When BiSI [C2/m] is calculated with PET-OMAD-S+D3(BJ) (machine-learned potential) (remark: without LO-TO splitting), the ω$_{max}$(Γ) is 272 cm-1. When BiSI (Pnma) is measured, the highest zone-centre phonon is 284 cm⁻¹ (film, Raman). We ran AM05 on In$_5$Ga$_2$As$_3$Bi$_4$ [R3m] and found that its heat of formation is 0.0 eV per atom. When K$_4$BeAs$_2$ (potassium beryllium arsenide) [R$\bar{3}$m] is calculated with HSE06 hybrid DFT, the calculated minimum direct band gap is 1.572 eV. When CaAgAsO$_4$ [I$\bar{4}$] is calculated with GGA-PBEsol, the bulk modulus K is 51 GPa. We ran GGA-PBEsol on BeCdSSe [R3m] and found that its heat of formation is -0.6 eV per atom. When MgCdS$_2$ (magnesium cadmium sulfide) [P$\bar{4}$m2] is calculated with r2SCAN meta-GGA, the calculated band gap is 2.5 eV. We ran PBEsol+D3(BJ) on RbZnInBr6 [P312] and found that its electron effective mass is 0.49 m0. We ran GGA-PBEsol on HfZrGe$_2$O$_8$ [I$\bar{4}$m2] (-3% biaxial strain in the (100) plane) and found that its lowest Γ-point phonon frequency excluding acoustic modes (imaginary reported as negative) is 14.03 cm-1, its mean electronic dielectric constant ε$_∞$ is 4.374 and its orientationally averaged refractive index in the long-wavelength limit is 2.091.